First-principles data

Calculations on Hf2ZrO6 [P-3m1] with SevenNet-0 (machine-learned potential) yield a mean atomic volume of 11.0 Å^3/atom.
With PET-OMAD-S (machine-learned potential), we obtain for HfWO4 [#65] a mean atomic volume of 11.8 Å^3/atom.
Calculations on HfPdS4 [#10] with rev-vdW-DF2 yield a mean atomic volume of 20.1 Å^3/atom.
Experimentally, SrHg (Pm-3m) has a volume of 30.16 Å³/atom (diffraction). Calculations on SrHg [#221] with DFT (PBEsol) yield a mean atomic volume of 30.1 Å^3/atom.
With PET-OMat-S (machine-learned potential), we obtain for TiVO4 [#119] (biaxially strained by +2.25% in the (110) plane) a mean atomic volume of 11.8 Å^3/atom.
Calculations on spinel cadmium aluminate [#227] with DFT (PBE) yield a mean atomic volume of 10.9 Å^3/atom.
Calculations on ordered SnPtS3.5Se0.5 [#8] (ε_[010] = -1%, uniaxial) with DFT (PBE) yield a mean atomic volume of 23.2 Å^3/atom.
Calculations on NaMgBi [#129] with DFT (PBEsol) yield a mean atomic volume of 28.5 Å^3/atom.
Calculations on Pb4C3Ge [#215] with DFT (PBE) yield a mean atomic volume of 22.3 Å^3/atom.
Experiment gives CsAgO (I4/mmm) a volume of 26.96 Å³/atom (diffraction). With DFT (PBE), we obtain for CsAgO [#139] (starting from the I-4m2 structure) a mean atomic volume of 28.5 Å^3/atom.
Calculations on Bi2IrMnO6 [#99] with DFT (PBE) yield a mean atomic volume of 13.3 Å^3/atom.
With DFT (r2SCAN), we obtain for TiSiO4 [C2/m] (+1.5% uniaxial strain along [010]) a mean atomic volume of 10.1 Å^3/atom.
With DFT (PBE), we obtain for TiZr2Si [R-3m] (remark: not the ground state) a mean atomic volume of 18.7 Å^3/atom.
With CHGNet 0.3.0 (machine-learned potential), we obtain for Ti2NbMoS8 [#12] (biaxially strained by +1% in the (100) plane) a mean atomic volume of 19.4 Å^3/atom.
Calculations on TiNbGe2Si2 [#5] (biaxially strained by +0.8% in the (100) plane) with PET-MAD-S 1.6 (machine-learned potential) yield a mean atomic volume of 15.3 Å^3/atom.
With PBE+U, we obtain for CaNiB3O7 [#67] a mean atomic volume of 8.9 Å^3/atom.
Calculations on MgTiNi [#180] with DFT (PBE) yield a mean atomic volume of 15.9 Å^3/atom.
With PBE+D3(BJ), we obtain for bismuth diselenide [#12] a mean atomic volume of 26.7 Å^3/atom.
Calculations on HfZrO4 [I-4m2] with LAK yield a mean atomic volume of 14.3 Å^3/atom.
With SevenNet-l3i5 (machine-learned potential), we obtain for K3CrF7 [#127] (ε_[100] = +3%, uniaxial) a mean atomic volume of 17.2 Å^3/atom.
As measured, BaSe (Fm-3m) has a volume of 35.94 Å³/atom (diffraction). With DFT (LDA), we obtain for rock-salt barium selenide [#225] a mean atomic volume of 34.2 Å^3/atom.
Calculations on PbSnAs2 [#160] with DFT (PBE) yield a mean atomic volume of 27.5 Å^3/atom.
As measured, MnNi (P4/mmm) at ambient pressure has a volume of 11.89 Å³/atom (diffraction). With PET-OMat-S (machine-learned potential), we obtain for L10 MnNi [P4/mmm] (at 9 GPa) a mean atomic volume of 10.4 Å^3/atom.
As measured, unstrained Sn (Fd-3m) has a volume of 34.19 Å³/atom (diffraction). Calculations on α-tin [#227] (biaxially strained by +0.75% in the (001) plane) with PET-OMat-S (machine-learned potential) yield a mean atomic volume of 37.1 Å^3/atom.
Calculations on ordered Sc0.5Ga0.5N [#166] with DFT (PBEsol) yield a mean atomic volume of 10.3 Å^3/atom.
With PBE+D3(BJ), we obtain for Na2Cd3Te4 [#215] (P = 1.5 GPa) a mean atomic volume of 31.7 Å^3/atom.
Calculations on barium cadmium tantalate [#164] with SevenNet-0 (machine-learned potential) yield a mean atomic volume of 15.1 Å^3/atom.
Calculations on Zr2TaNb2N5 [#44] (ε_[100] = +1%, uniaxial) with SevenNet-l3i5 (machine-learned potential) yield a mean atomic volume of 11.5 Å^3/atom.
With MACE-MPA-0+D3(BJ) (machine-learned potential), we obtain for ordered InSe0.5S0.5 [#6] (ε_[100] = -1%, uniaxial) a mean atomic volume of 28.4 Å^3/atom.
With DFT (PBEsol), we obtain for HfSnS4 [#65] a mean atomic volume of 22.7 Å^3/atom.
With rigid-ion Morse (force field), we obtain for SnSiO4 [P-6m2] a mean atomic volume of 22.5 Å^3/atom.
Calculations on ordered Zr0.5Ti0.5N [#8] with DFT (r2SCAN) yield a mean atomic volume of 10.9 Å^3/atom.